DFT results

Sn₃Pb₄SeTe₆ in No. 12; r2SCAN; heat of formation: -0.41 eV/atom
Ba₂Pt₂Au₂BiAsSn₂ in No. 6; LDA (remark: doubtful: it includes the strain energy of another functional's geometry); heat of formation: -0.70 eV/atom
Sr₃MgFe₂O₉ in No. 164, biaxial ε∥ = -1.5%, (0001) plane; PBEsol (remark: doubtful); hole eff. mass (directional harmonic avg.): 1.172 m0
Au₄Mg₃ in No. 71; PBEsol; minimum optical phonon frequency ω_min at the Γ point (imaginary modes negative): 54.82 1/cm
CuAu-I-type PtMn, +2.25% strain applied along the [100] axis; HSE06; energy relative to the unstrained structure: 3.564 meV/atom; uniaxial normal stress (compression negative): 3.236 GPa
ZrTiSi in No. 189; rev-vdW-DF2; density of electronic states g(E) within roughly 0.2 eV on either side of the Fermi level: 0.701 states/eV per atom
Rh₃Pt₄ in No. 71, under an applied pressure of 4 GPa; r2SCAN; a: 2.736 Å; unit cell dimension b: 3.860 Å; unit cell dimension c: 19.17 Å; density: 17.87 g/cm³; mean distance to the closest neighbouring atom: 2.720 Å; minimum distance from Rh to its nearest neighbors: 2.713 Å
Al₂SiO₅ in No. 63, in the unit cell of Al₂TiO₅; PBEsol; polycrystalline shear wave velocity: 4.242 km/s; θD^el: 653.5 K; vs experimental value: unstrained Al2SiO5 (Pnma): Debye temperature = 809 K (single crystal, from elastic constants, mean sound speed from measured single-crystal elastic constants); unstrained Al2SiO5 (andalusite, Pnnm): transverse speed of sound = 5.572 km/s (single crystal, Reuss average from single-crystal constants, Brillouin scattering)
Hf₃VS₂Se₆ in No. 156; LDA; density of electronic states g(E) within roughly 0.4 eV on either side of the Fermi level: 0.343 states/eV per atom; spin polarization P close to the Fermi level: 53.11 %; highest spin magnetic moment among all atomic sites: 1.132 Bohr magnetons
ScTa5 in P-62m, at 1 GPa; r²SCAN+SOC; density of electronic states g(E) within roughly 0.2 eV on either side of the Fermi level: 1.112 states/eV per atom; enthalpy difference with respect to the Cm structure: 65.17 meV/atom
Mg₂MnCl₆ in No. 12, NM calculation; rev-vdW-DF2; average volume per atom: 20.7 Å³ per atom
C₅H₅BO₄ in No. 14, biaxial ε∥ = -2.4%, (001) plane; r²SCAN+D3(BJ)-ATM; hole eff. mass (directional harmonic avg.): 2.226 m0; energy relative to the unstrained structure: 1.251 meV/atom; average of the two in-plane principal stresses (tension taken as positive): -0.956 GPa
RuRhNi₂Cu₈ in No. 139; HSE06 (remark: doubtful); heat of formation: 0.09 eV/atom
Ag4ScGaB2S8 in C2; r2SCAN; heat of formation: -0.65 eV/atom
YGaPbSi in No. 123; r²SCAN+SOC; heat of formation: -0.35 eV/atom
Pd2Pt2Si in Cmmm, on the lattice of Ni2Pd2Si; r2SCAN; density of electronic states g(E) within roughly 0.2 eV on either side of the Fermi level: 0.415 states/eV per atom
RaSr2PdO5 in Immm; v2-sregTM; density of electronic states g(E) within roughly 0.2 eV on either side of the Fermi level: 0.247 states/eV per atom
NiGaPb₂O₆ in No. 146; r2SCAN; a: 5.431 Å; unit cell dimension c: 14.06 Å; density: 8.860 g/cm³; mean distance to the closest neighbouring atom: 2.048 Å
ordered ZnSe₀.₂Te₀.₈ in No. 82; WC; hole eff. mass (directional harmonic avg.): 0.187 m0
CdGeBr₄ in No. 12; rev-vdW-DF2 (remark: without LO-TO splitting); highest-frequency Γ mode without LO–TO splitting: 181 1/cm
Co₃AlCu₂ in No. 38; MACE-MPA-0 (machine-learned potential); minimum optical phonon frequency ω_min at the Γ point (imaginary modes negative): 129.0 1/cm
Ba₂SrRuO₆ in No. 225; PBEsol; heat of formation: -2.22 eV/atom
AgSb2Br12 in P-1; rVV10; incompressibility: 19 GPa
SrMgPd₂Zn in No. 119; PBEsol; minimum optical phonon frequency ω_min at the Γ point (imaginary modes negative): 91.72 1/cm
Hf₃TiC₃N in No. 38; r2SCAN; density: 11.24 g/cm³; mean distance to the closest neighbouring atom: 2.245 Å; a: 3.206 Å; unit cell dimension b: 6.403 Å; unit cell dimension c: 9.113 Å; average distance from the Ti site to its 6 nearest neighbors: 2.242 Å
ZrTi5S8 in Cmmm, +3% uniaxial strain along [001], other dimensions held; BEEF-vdW; density of electronic states g(E) within roughly 0.4 eV on either side of the Fermi level: 0.827 states/eV per atom
Ti₉Al₃CN₂ in No. 164; PBEsol; density of electronic states g(E) within roughly 0.4 eV on either side of the Fermi level: 0.876 states/eV per atom
LiYbTe₂ in No. 227; PET-OMat-S (machine-learned potential); average volume per atom: 28.1 Å³ per atom
Rb₂SrSn₂Te₄ in No. 12; HSE06; theoretical minimum direct energy gap: 1.106 eV
ordered NaTaSe₁.₅S₀.₅ in No. 156; GLLB-SC; me*: 0.55 m0
TlInAl₂Po₄ in No. 97; HSE06; average volume per atom: 33.3 Å³ per atom
Lu3Ru2Al in P4/mmm, -1.2% biaxial strain in the (001) plane; PBEsol+DMFT; largest local d moment surviving at long times in the paramagnet: 0.090 Bohr magnetons; instantaneous d-shell moment (maximum over sites): 1.441 Bohr magnetons; quasiparticle mass renormalisation: 1.058